gamma-titanium aluminide, under an applied pressure of 5 GPa
functional: GGA-PBEsol
ρ_0λ within the basal plane: 7.704 10⁻¹⁶ Ω m²
ρλ along the c-axis: 9.827 10⁻¹⁶ Ω m²

LiHgAs (F4̄3m)
functional: PET-OMat-S (machine-learned potential)
polycrystalline shear modulus in the Voigt-Reuss-Hill approximation: 20.98 GPa
E_VRH: 54.61 GPa
C11: 67.04 GPa
C12: 35.12 GPa
C44: 25.20 GPa
Voigt-Reuss-Hill Poisson ratio ν_VRH: 0.301

3C-silicon carbide, -2% [001] uniaxial strain
functional: GGA-PBEsol
computed band gap: 1.0 eV
experimental value: unstrained SiC (β (cubic, diamond-type), F-43m): band gap = 2.2 eV

L12 ScAl3 (Pm-3m), at 10 GPa
functional: PET-MAD-S 1.6 (machine-learned potential)
volume: 16 A^3/atom

WRu₂Al (Fm3̄m)
functional: WC
electronic density of states near the Fermi level (within about 0.2 eV): 0.981 states/eV per atom
⟨v_F⟩: 2.572 10⁵ m/s

L12 AuCu3 (Pm-3m)
functional: EAM (force field)
volume: 13 A^3/atom
experimental value: volume = 13.08 Å³/atom (diffraction)

InAlP₂ (P3m1)
functional: GFN1-xTB (tight binding)
lowest zone-center optical phonon frequency (negative if imaginary): 53.99 1/cm

C (carbon) (Fd3̄m)
functional: r²SCAN
computed band gap: 4.4 eV
experimental value: band gap = 5.45 eV (diamond)

MgZn₂O₃ (I4/mmm), -1.5% [001] uniaxial strain
functional: GGA-PBEsol
m_e*: 0.23 mₑ

In₂PN (P4̄m2)
functional: GGA-PBE
volume: 21 A^3/atom

epsilon-zirconium dihydride, -2.4% [100] uniaxial strain
functional: GGA-PBEsol
computed band gap: 0.0 eV

TiC (titanium carbide) (Fm3̄m), using the ZrC cell parameters
functional: PET-MAD-S 1.6 (machine-learned potential)
polycrystalline longitudinal sound velocity: 7.710 km/s
isotropic aggregate V_S: 4.833 km/s
Debye temperature from elastic constants: 670.9 K

löllingite (iron diarsenide), +3% [100] uniaxial strain
functional: PET-MAD-S 1.6 (machine-learned potential)
average κ_L at 300 K: 32.23 W/m·K
isotropic average of the lattice thermal conductivity tensor at 300 K in the absence of isotopic disorder: 32.49 W/m·K

TaAl₃ (tantalum trialuminide) (I4/mmm), using the HfAl₃ cell parameters
functional: GGA-PBEsol
remark: doubtful
phonon contribution to the basal-plane electrical resistivity at 300 K: 34.73 μΩ·cm
phonon contribution to the c-axis resistivity at 300 K: 30.28 μΩ·cm
λ_e-ph: 0.157
electron mean free path at 300 K: 19.27 nm
experimental value: unstrained TaAl3 (I4/mmm): resistivity = 141.9 μΩ cm

β-tin (I4₁/amd), under an applied pressure of 1.5 GPa
functional: PET-MAD-S 1.6 (machine-learned potential)
remark: without LO-TO splitting
top zone-centre optical mode: 124 1/cm
experimental value: Sn (beta-Sn, body-centred tetragonal, I41/amd) at ambient pressure: highest zone-centre phonon = 125.1 cm⁻¹ (300 K, Raman scattering)

hexagonal cadmium selenide, (0001) in-plane biaxial strain of -1%
functional: PBE+D3(BJ)
m_e*: 0.06 mₑ
experimental value: unstrained CdSe (P63mc): electron mass = 0.13 m_e (at Γ)